First-principles data

According to DFT-LDA, a neutral Bi-on-P antisite in CaMg2PBi (space group P3m1) (45-atom cell, from the pure elements) (remark: doubtful: it includes the strain energy of another functional's geometry) has a ΔE_f of 0.46 eV.

According to HSE12s, an intermetallic ZrGa₂Al₃(001) slab (space group C2/c) (film thickness 3.9 Å) (remark: doubtful: it includes the strain energy of another functional's geometry) has a surface energy σ of 1.07 J m-2.

At the EV93 level, intermetallic FeCo₅Al₆ (space group Cmmm) shows a D(E) averaged from about 0.4 eV below to about 0.4 eV above E_F of 0.399 states/eV per atom.

At the DFT-LDA level, a neutral S vacancy in vanadium sulfide (V₂S) (space group P4/nmm) (24-atom simulation cell) shows a D(E) averaged from about 0.4 eV below to about 0.4 eV above E_F of 0.777 states/eV per atom.

At the HISS level, a BaPt₂GeBi(100) slab (space group P2₁/m) (film thickness 4.8 Å) (remark: doubtful) shows a D(E) averaged from about 0.2 eV below to about 0.2 eV above E_F of 0.666 states/eV per atom.

According to SOGGA, BaSn3S4 (space group Pm) has a calculated maximum gap around the Fermi energy of 0.774 eV and a calculated gap between the highest occupied and lowest unoccupied levels of 0.774 eV.

According to DFT-LDA, a (001) film of Co2Pt (about 11 Å thick, with Fe for the outermost Co) (remark: doubtful) has a spin polarization ratio near the Fermi energy of -53.90 %.

According to r2SCAN+D3(BJ), Hf₃TiSe₅Te₃ (space group P3m1) has a D(E) averaged from about 0.4 eV below to about 0.4 eV above E_F of 0.256 states/eV per atom.

According to HSE06 hybrid DFT, an InAl₂AsSb₂(010) slab (space group Imm2) (film thickness 12.9 Å) has a surface energy σ of 0.60 J m-2.

At the MACE-MPA-0 (machine-learned potential) level, an intermetallic Mn₂CoZn(110) slab (space group F4̄3m) (film thickness 6.0 Å) shows a surface energy σ of 1.70 J m-2.

According to HSE06 hybrid DFT, Ga₂GeO₅ (space group Pnnm) has a calculated maximum gap around the Fermi energy of 4.498 eV and a calculated gap between the highest occupied and lowest unoccupied levels of 4.498 eV.

At the MACE-MPA-0 (machine-learned potential) level, the (100) surface of SmScGe (space group I4/mmm) (4.3 Å film) shows a surface energy σ of 0.97 J m-2.

According to DFT (PBEsol), an intermetallic Pt₇Sn₃(110) slab (space group C2/m) (film thickness 7.6 Å) has a vacuum work function of 5.02 eV.

According to HSE06 hybrid DFT, Nb₄B₂SnS (space group P6̄m2) has a calculated electronic band gap of 0.00 eV.

At the r2SCAN meta-GGA level, an intermetallic ZrCr₂Al₄(101) slab (space group I4/mmm) (film thickness 11.8 Å) shows an average nearest-neighbor distance ⟨d_NN⟩ of 2.485 angstrom, a vertical distance between the film's topmost and bottommost nuclei of 10.49 angstrom and a minimum interatomic distance of 2.137 angstrom.

At the r2SCAN+D3(BJ) level, the (010) surface of Ca3YZr2N6 (space group C2/m) (5.0 Å film) shows a surface energy σ of 2.71 J m-2.

According to LAK, ordered BaSe₀.₂₅Te₀.₇₅ (space group Cmmm) has an enthalpy of formation of -2.07 eV/atom.

At the PET-OMat-S (machine-learned potential) level, strontium ruthenium zinc phosphide (SrRuZnP) (space group P4/nmm) shows an enthalpy of formation of -0.62 eV/atom.

According to r2SCAN meta-GGA, an intermetallic Sc₃RhCo₂(101) slab (space group P4/mmm) (film thickness 11.8 Å) has a surface energy σ of 2.07 J m-2.

According to DFT (PBEsol), In3Ga2AsSb4 (space group Imm2) (remark: without LO-TO splitting) has a highest-frequency Γ mode without LO–TO splitting of 213 cm-1.

At the HISS+SOC level, a ScTlGeBr₆(112̄0) slab (space group P312) (film thickness 10.5 Å) shows a VBM depth below vacuum of 7.23 eV.

Experiment gives MoB (I41/amd) a formation enthalpy of -103.9 kJ/mol, or -0.5384 eV/atom (powder, 298 K). At the SevenNet-l3i5 (machine-learned potential) level, α-MoB shows an enthalpy of formation of -0.53 eV/atom.

At the r2SCAN+D3(BJ)-ATM level, ScAgP₂Se₆ (space group P3̄1c) shows a V/N of 24.5 Å³/atom.

Measurements on bulk Sr3SiO (Pnma) find a band gap of 0.84 eV (powder, diffuse reflectance). At the HSE06 hybrid DFT level, an orthorhombic inverse perovskite Sr₃SiO(001) slab (film thickness 14.1 Å) shows a calculated lowest direct bandgap of 0.415 eV.

According to r2SCAN meta-GGA, Si substituting for Al in AlB2N3 (space group P63mc) (12.5% Si) has a calculated maximum gap around the Fermi energy of 3.672 eV and a calculated gap between the highest occupied and lowest unoccupied levels of 0.000 eV.

At the r2SCAN meta-GGA level, the (100) surface of yttrium zirconium phosphide (Y₂ZrP₃) (space group I4/mmm) (film thickness 5.8 Å) shows an average nearest-neighbor distance ⟨d_NN⟩ of 2.670 angstrom, a vertical distance between the film's topmost and bottommost nuclei of 4.163 angstrom and a minimum interatomic distance of 2.555 angstrom.

According to r2SCAN0, an In atom occupying a Si lattice site in V₂Si₂O₇ (space group C2/m) (1 out of 6) (remark: doubtful: the cell isn't fully relaxed) has a calculated maximum gap around the Fermi energy of 2.107 eV, a net spin magnetic moment per cell of 11 Bohr magnetons and a maximum atom-resolved spin moment of 1.638 Bohr magnetons.

At the HSE06 hybrid DFT level, a S atom occupying a P lattice site in ordered InP₀.₂₅As₀.₇₅ (space group Pm) (1 out of 4) shows a calculated maximum gap around the Fermi energy of 0.441 eV and a calculated gap between the highest occupied and lowest unoccupied levels of 0.000 eV.

According to HSE06 hybrid DFT, a P atom occupying a Sb lattice site (site 3 of 3) in InGa₄As₂Sb₃ (space group R3m) (1 out of 9) (remark: doubtful: it includes the strain energy of another functional's geometry) has a ΔE_sub of -0.26 eV.

At the r2SCAN-L level, SnPbCd₈Se₂Te₈ (space group Cmmm) shows a D(E) averaged from about 0.4 eV below to about 0.4 eV above E_F of 0.267 states/eV per atom.

At the r2SCAN meta-GGA level, intermetallic La₂ScAg (space group P4mm) shows an enthalpy of formation of -0.09 eV/atom.

At the SOGGA level, K substituting for Ti in Ti2Rh (space group I4/mmm) (1 in 18) shows a D(E) averaged from about 0.4 eV below to about 0.4 eV above E_F of 0.782 states/eV per atom.